DFT results

M06-SX run on Ca3BSbO3 (space group P63/mmc), Al substituting for B, 1 in 6 finished: theoretical largest Eg near the Fermi energy = 2.760 eV, theoretical E_LUMO − E_HOMO = 2.760 eV
GGA-PBEsol run on FeMn2As (110) (space group F-43m, no. 216), 10.0 Å film (remark: doubtful) finished: density of states within about 0.2 eV of the Fermi energy = 0.751 states/eV per atom, spin polarization near EF = 55.81 %, maximum local spin moment = 3.109 μB
SevenNet-0 (machine-learned potential) run on IrK2O4 (001) (space group C2/m, no. 12), 17.4 Å film finished: surface energy per unit area = 0.39 J/m2
r²SCAN run on ZrPdIn5 (space group P4/mmm), neutral Pd vacancy, 28-atom cell, from the pure elements finished: formation energy = 1.41 eV
HSE run on Nb2Ti2C3 (space group C2/m, no. 12) finished: theoretical Eg = 0.00 eV
HSE run on Ni2Co3Ru2 (010) (space group Cm, no. 8), 8.9 Å film finished: density of states within about 0.2 eV of the Fermi energy = 0.278 states/eV per atom, spin polarization near EF = -21.94 %, maximum local spin moment = 2.274 μB
GGA-PBEsol run on IrV9 (100) (space group C2/m, no. 12), 18.0 Å film finished: surface energy per unit area = 3.48 J/m2
AM05 run on 4H hexagonal Ag, hafnium at a substitutional site (Hf_Ag) (site 1 of 2), 1 in 36 finished: density of states within about 0.4 eV of the Fermi energy = 0.321 states/eV per atom
MGGAC run on Zn3CdS2Te2 (space group P3m1, no. 156) finished: effective mass of electrons = 0.21 mₑ
GGA-PBEsol run on GdNbO4 (space group C2/c), Ru substituting for Nb, 1 in 4 (remark: doubtful: a missing or small moment may come from starting with too little spin, or none) finished: theoretical largest Eg near the Fermi energy = 1.219 eV, theoretical E_LUMO − E_HOMO = 0.019 eV [experiment: undoped GdNbO4 (monoclinic fergusonite, C2/c): band gap = 4.93 eV (powder, UV-vis diffuse reflectance)]
r²SCAN run on Pb4Ir3CoNb4 (space group P-43m, no. 215) finished: heat of formation = -0.20 eV atom⁻¹
GGA-PBEsol run on PdNa2Se2 (100) (space group Cmc21, no. 36), 7.4 Å film finished: surface energy per unit area = 0.89 J/m2
r²SCAN run on Ag3BrI2 (space group Imm2), (010) surface, 13.5 Å film finished: mean NN distance = 2.722 Å, film thickness measured between the outermost atomic centers = 11.49 Å, minimum interatomic distance = 2.682 Å
r²SCAN run on tetragonal TiSrO3 (space group I4/mcm, no. 140), magnesium-on-strontium substitution (Mg_Sr), 1 in 8 finished: theoretical largest Eg near the Fermi energy = 2.509 eV, theoretical E_LUMO − E_HOMO = 2.509 eV [experiment: undoped TiSrO3 (perovskite, I4/mcm): band gap = 3.26 eV (single crystal, 3 K, optical absorption)]
HISS run on Y4PtGa3 (space group Cm), neutral Pt-on-Y antisite (next to 5 Ga and 2 Pt), 32-atom cell finished: density of states within about 0.4 eV of the Fermi energy = 0.501 states/eV per atom
r2SCAN+D3(BJ) run on RuScSr2O6 (space group C2/m, no. 12) (remark: not the ground state) finished: maximum local spin moment = 1.760 μB [experiment: RuScSr2O6 (P21/c): ordered moment = 1.97 μB (for Ru, 3 K, neutron powder diffraction)]